With r2SCAN meta-GGA, we obtain for yttrium niobium silicide (YNbSi) [P4/nmm] a cell volume per atom of 20.9 Å3/atom.
With r²SCAN+rVV10, we obtain for scandium zinc sulfide (Sc2ZnS) [Cmcm] a cell volume per atom of 18.3 Å3/atom.
With r2SCAN meta-GGA, we obtain for U2Pt3Al [P63/mmc] a cell volume per atom of 18.4 Å3/atom.
With r2SCAN meta-GGA, we obtain for quadruple perovskite TmCu3Mn4O12 [Im-3] a cell volume per atom of 9.4 Å3/atom.
With HSE06+D3, we obtain for ordered Cd0.2Zn0.8Se [I-4m2] a cell volume per atom of 23.2 Å3/atom.
With r2SCAN meta-GGA, we obtain for CaZnGa6 intermetallic [P4/mmm] a cell volume per atom of 19.1 Å3/atom.
Calculations on Li3Pd13 intermetallic [Amm2] with r2SCAN meta-GGA yield a cell volume per atom of 14.5 Å3/atom.
With r²SCAN+rVV10, we obtain for α-RhBi2 a cell volume per atom of 24.4 Å3/atom. As measured, it has a volume of 24.14 Å³/atom (diffraction).
With r2SCAN meta-GGA, we obtain for Ta6W3Ru intermetallic [P21/m] a cell volume per atom of 16.8 Å3/atom.
Calculations on barium copper tin sulfide (BaCu2SnS4) [I222] with r2SCAN meta-GGA yield a cell volume per atom of 24.5 Å3/atom.
With r²SCAN+rVV10, we obtain for CsHg5Cl11 [C2/m] a cell volume per atom of 27.7 Å3/atom. Experiment gives CsHg5Cl11 (C2/m) a volume of 28.81 Å³/atom (diffraction).
Calculations on sodium calcium chloride (Na2Ca3Cl8) [R-3m] with r2SCAN meta-GGA yield a cell volume per atom of 28.4 Å3/atom.